Computed values

Cs2KYCl6 (Fm-3m) was studied in HSE, where its formation energy equals -2.33 eV per atom.

Li3NbO4 (I-43m) was studied in HSE, where its calculated band gap equals 5.65 eV.

Within r²SCAN, bismuth sulfobromide (BiSBr) (Pnma) is found to have an electronic permittivity by r2SCAN of 6.92.

niobium tetratelluride (NbTe4) (P4/mcc) was studied in r²SCAN, where its density equals 6.63 g/cm³, its energy above competing phases equals 19 meV/atom, its cohesive energy equals 3.46 eV/atom and its states at Fermi level equals 0.29 per eV per atom.

Within r²SCAN, Ca3CdSn2 (P-3m1) is found to have a net magnetic moment of 0.00 μB per atom.

tungsten oxydichloride (WOCl2) (P6_3/m) was studied in r2SCAN+rVV10, where its net magnetic moment equals 0.00 μB per atom.

Within r2SCAN+rVV10, RhBO3 (R-3c) is found to have a formation energy of -1.80 eV per atom.

silicon carbide (SiC) (Pmn2_1) was studied in r²SCAN, where its formation energy equals 0.07 eV per atom. Measurements on SiC (phase not stated) find a formation enthalpy of -65.3 kJ/mol (298 K, marked uncertain).

bismuth selenoiodide (BiSeI) (Pnma) was studied in HSE, where its calculated band gap equals 2.16 eV. As measured, BiSeI (Pnma) has a band gap of 1.29 eV (powder, diffuse reflectance).

Cd2(CN2)F2 (P2/m) was studied in PBEsol, fully quasi-harmonic, where its mean linear thermal expansion at 300 K in the full quasi-harmonic approximation by PBEsol equals 11.0 10⁻⁶/K.

Within r²SCAN, EuSeO3 (R3c) is found to have a formation energy of -1.91 eV per atom.

KLiTe (P4/nmm) was studied in HSEsol, where its calculated least direct gap equals 3.30 eV, its density equals 3.31 g/cm³ and its energy above competing phases equals -59 meV/atom.

BaC6 (P6_3/mmc) was studied in r2SCAN+rVV10, where its formation energy equals -0.16 eV per atom.

LaRu2Si2 (I4/mmm) was studied in r²SCAN, where its net magnetic moment equals 0.00 μB per atom.

ThFe2P2 (I4/mmm) was studied in r²SCAN, where its shear modulus equals 90 GPa and its Young's modulus equals 217 GPa.

LiSr2F4 (R3m) was studied in r²SCAN, where its density equals 3.51 g/cm³, its energy above competing phases equals 35 meV/atom, its cohesive energy equals 4.84 eV/atom and its states at Fermi level equals 0.08 per eV per atom.

Within a learned potential, which relaxed it where DFT didn't, strontium cyanate (SrC2O2N2) (P1) is found to have a volume, as a learned potential alone relaxes it of 12.40 Å³ per atom, a formation energy, as a learned potential alone relaxes it of -1.220 eV per atom and an energy above rivals, as a learned potential alone relaxes it of 182 meV per atom.

Ni7B3 (P6_3mc) was studied in GGA-PBE, where its net magnetic moment equals 0.00 μB per atom.

Within r²SCAN, LaInGaH (P-6m2) is found to have a calculated band gap of 0.00 eV.

PbFeO(BO3) (Pnma) was studied in r2SCAN+U, where its net magnetic moment equals 0.00 μB per atom.

Within r²SCAN, KRuO3 (Fd-3m) is found to have a calculated least direct gap of 0.64 eV.

Within r2SCAN+rVV10 fit to orders, Monte Carlo, NaMn2AsTe (I4_1md) (transition: Néel) is found to have a Néel temperature by the fit to orders of 487 K.

HfZr3Ir4Sb4 (P-43m) was studied in HSE, where its calculated least direct gap equals 2.03 eV.

Within GGA-PBE, Mg2CrO4 (Fd-3m) is found to have a volume of 10.5 Å³ per atom.

Within r2SCAN+rVV10, bismuth copper oxytelluride (BiCuOTe) (P4/nmm) is found to have a formation energy of -0.64 eV per atom.

CuAl2-type CrSb2 (I4/mcm) was studied in GGA-PBE, where its volume equals 20.5 Å³ per atom. Experiment gives CrSb2 (Pnnm) a volume of 22.59 Å³/atom (diffraction).

Within r²SCAN, NaAg3Bi2O6 (P-6c2) is found to have a formation energy of -0.87 eV per atom.

Within r2SCAN+rVV10, manganese(III) oxide (Mn2O3) (Iba2) is found to have a volume of 10.3 Å³ per atom. In experiments on Mn2O3 (Ia-3), the volume is 10.45 Å³/atom (diffraction).

CoFeF6 (P2_1/c) (element: Co) was studied in PBEsol+U+V (U and V by linear response), where its band gap by PBEsol+U+V equals 3.49 eV.

ZrCo4Au (F-43m) was studied in r²SCAN, where its density equals 10.79 g/cm³, its energy above competing phases equals 47 meV/atom, its cohesive energy equals 4.86 eV/atom and its states at Fermi level equals 1.01 per eV per atom.

Within r2SCAN+U+rVV10, CoMoI5 (C2/m) is found to have a calculated band gap of 1.86 eV.

CsAuF3 (I4/mmm) was studied in r2SCAN+rVV10, where its density equals 6.54 g/cm³, its energy above competing phases equals 50 meV/atom and its cohesive energy equals 3.38 eV/atom.